Q: What does DFT-r2SCAN give for a (111)-oriented L12 TiPt<sub>3</sub> surface (space group Pm-3m) (9.0 Å film)?
A: The work function is 5.32 eV.
Experimentally, it has a work function of 5.02 eV (single crystal, (111) face, ultraviolet photoelectron spectroscopy).

Task: estimate the DFT (LDA) result for an isolated sheet of rhombohedral carbon (space group R-3m) (5 layers) (remark: doubtful).
Answer: work function 4.52 eV
Experiment gives C (graphene) a work function of 4.5 eV (monolayer, undoped).

Q: What does DFT-r2SCAN give for a (10-10)-oriented MgZn2-type ZrOs<sub>2</sub> surface (4.5 Å film)?
A: The work function is 3.88 eV.

Task: estimate the DFT-PBEsol result for the (100) surface of Cs4PF (space group Pmn21) (11.4 Å film).
Answer: work function 1.81 eV

Task: estimate the PBE+rVV10L result for a (100) film of SnSi (about 11 Å thick).
Answer: work function 4.36 eV

Q: What does DFT-PBE give for a (11-20)-oriented rhombohedral RuCuAl<sub>4</sub> surface (space group R-3m) (6.2 Å film)?
A: The work function is 4.33 eV.

Task: estimate the DFT-PBEsol result for the (110) surface of NbO (space group Pm-3m) (10.9 Å film).
Answer: work function 3.33 eV

Task: estimate the r2SCAN+D4 result for a (100)-oriented tetragonal SrCu<sub>2</sub>Sb<sub>2</sub> surface (space group P4/nmm) (4.5 Å film).
Answer: work function 3.93 eV

Q: What does DFT-r2SCAN give for a (101)-oriented film of Al<sub>2</sub>Cu (about 10 Å thick, with Ru for the outermost Cu)?
A: The work function is 4.68 eV.

Q: What does DFT-PBE give for the (110) surface of RuFe2Ni (space group P4/mmm) (8.4 Å film)?
A: The work function is 4.74 eV.

Q: What does DFT-PBE give for Te<sub>Br</sub> in a sheet of titanium tribromide (4.17% Te)?
A: The work function is 4.96 eV.

Q: What does DFT-PBE give for a (100)-oriented monoclinic Co<sub>2</sub>Al<sub>3</sub> surface (space group C2/m) (3.7 Å film)?
A: The work function is 3.94 eV.

Task: estimate the DFT (LDA) result for a (100)-oriented tetragonal RhCuAl<sub>4</sub> surface (space group I422) (8.9 Å film).
Answer: work function 4.43 eV

Q: What does DFT-PBE give for a (100)-oriented film of TaWGe<sub>2</sub>Si<sub>2</sub> (about 8 Å thick (on the ordered crystal's own axes), with Pt for the outermost Ge)?
A: The work function is 4.78 eV.

Task: estimate the DFT-PBEsol result for a (110)-oriented film of PtNiGeSi (about 7 Å thick ({110} on the underlying tetragonal axes), with Ti for the outermost Ge).
Answer: work function 4.44 eV

Q: What does DFT-PBE give for a (001)-oriented tetragonal Zr<sub>2</sub>Ag surface (space group I4/mmm) (18.2 Å film)?
A: The work function is 3.72 eV.

Task: estimate the DFT (LDA) result for an isolated sheet of PdTaNbS<sub>6</sub>.
Answer: work function 5.81 eV

Q: What does DFT-PBE give for a (11-20)-oriented trigonal W<sub>2</sub>MoTaN<sub>4</sub> surface (space group P3m1) (4.3 Å film)?
A: The work function is 4.10 eV.

Q: What does DFT-PBEsol give for a (100)-oriented β-BaZn<sub>2</sub>P<sub>2</sub> surface (5.9 Å film)?
A: The work function is 3.76 eV.

Q: What does DFT-PBE give for a (001)-oriented monoclinic IrCoSi<sub>2</sub> surface (space group P2<sub>1</sub>) (4.6 Å film)?
A: The work function is 4.70 eV.

Task: estimate the DFT-PBE result for a (101)-oriented film of titanium hydride (about 8 Å thick, with F for the outermost H).
Answer: work function 4.06 eV

Q: What does DFT-r2SCAN give for a (111)-oriented surface of vacancy-ordered double perovskite cesium hexachlorotungstate(IV) (18.3 Å film)?
A: The work function is 3.94 eV.

Q: What does DFT (LDA) give for a neutral Se vacancy in a sheet of HfSe2 (36-atom cell)?
A: The work function is 5.05 eV.

Task: estimate the HSEsol result for a (11-20)-oriented film of PdAu (about 8 Å thick) (remark: doubtful: this k-mesh is coarse for a metal).
Answer: work function 5.32 eV